HSE06 predicts that Pb2CdS2Se (P-3m1) has a mean electron effective mass of 0.26 electron masses.

PBEsol gives rhombohedral ordered CdS0.2Se0.8 (R3m, No. 160) (remark: without LO-TO splitting) a highest zone-center phonon frequency of 273 cm⁻¹.

SevenNet-l3i5 (machine-learned potential) predicts that Ag3AsSe4 (P-43m) (remark: without LO-TO splitting) has a highest zone-center phonon frequency of 238 cm⁻¹.

LDA gives rhombohedral LiNbSe3 (R3c, No. 161) a calculated band gap of 0.73 eV.

HSE06 predicts that orthorhombic CuMg3Sr6Zn2 (Cmmm, No. 65) has a volume of 33.3 Å³ per atom.

PET-OMAD-S (machine-learned potential) gives VNb2Mo5 (I4/mmm) a volume of 15.5 Å³ per atom.

rev-vdW-DF2 predicts that monoclinic HgMgO3Zn (P2/m, No. 10) (-2% [001] uniaxial strain) has a calculated band gap of 0.96 eV.

AM05 gives tetragonal NbVW (P4/nmm, No. 129) a density of states within about 0.2 eV of the Fermi level of 1.076 states/eV per atom.

r2SCAN-L gives cubic GaP2 (Pa-3, No. 205) a volume of 17.9 Å³ per atom.

HSE06 gives monoclinic HgLi2SeSnTe3 (Cm, No. 8) (+0.8% [010] uniaxial strain) a lattice constant a of 8.789 Å, a lattice constant b of 9.028 Å, a lattice constant c of 7.631 Å, a density of 5.302 g/cm³, a mean distance to the nearest neighbour of 2.643 Å and a shortest distance from Se to its first shell of neighbours of 2.529 Å.

PBEsol predicts that TiTaC2 (P4mm) has a volume of 10.5 Å³ per atom.

evGW0@r2SCAN predicts that triclinic ClCsHORb (P1, No. 1) has a calculated band gap of 6.02 eV.

r²SCAN predicts that tetragonal BeTe4Zn3 (I-42m, No. 121) (biaxial ε∥ = +2%, (001) plane) (remark: without LO-TO splitting) has a highest zone-center phonon frequency of 412 cm⁻¹.

r²SCAN predicts that Na2WO4 (I-42m) has a formation energy of -2.25 eV per atom. When Na2WO4 (Fd-3m) is measured, the formation enthalpy is -1545 kJ/mol (reaction calorimetry).

SevenNet-0 (machine-learned potential) gives monoclinic C3N6Y2 (C2/m, No. 12) a shear modulus (Hill average) of 37.51 GPa, a Young's modulus (Hill average) of 100.5 GPa, a Poisson's ratio (Hill average) of 0.340, a longitudinal speed of sound in a polycrystal of 6.713 km/s, a transverse speed of sound in a polycrystal of 3.304 km/s and an elastic Debye temperature of 468.7 K.

MS0 gives rhombohedral BaCl6Rh (R-3m, No. 166) a formation energy of -1.36 eV per atom.

MS1 predicts that SrCd2Br5Cl (Cm) has a calculated smallest direct gap of 3.747 eV.

r²SCAN predicts that tetragonal TiVW (I4mm, No. 107) (remark: without LO-TO splitting) has a highest zone-center phonon frequency of 281 cm⁻¹.

HSE12s predicts that B2 GaRh (Pm-3m, No. 221) has a volume of 13.4 Å³ per atom. As measured, it has a volume of 13.55 Å³/atom (diffraction).

LDA gives RbCu4P3 (R-3m) a density of states within about 0.2 eV of the Fermi level of 0.447 states/eV per atom.

r²SCAN predicts that tetragonal Cl2MnO2Sr2 (I4/mmm, No. 139) has a volume of 18.6 Å³ per atom.

HSE06 predicts that cubic NSc6Sn2 (Fm-3m, No. 225) has a density of states within about 0.2 eV of the Fermi level of 0.748 states/eV per atom.

PET-MAD-S 1.6 (machine-learned potential) predicts that orthorhombic As3B5N2 (Imm2, No. 44) (remark: without LO-TO splitting) has a highest zone-center phonon frequency of 950 cm⁻¹.

HSE12s gives monoclinic HgSeTe2Zn2 (Cm, No. 8) a volume of 28.9 Å³ per atom.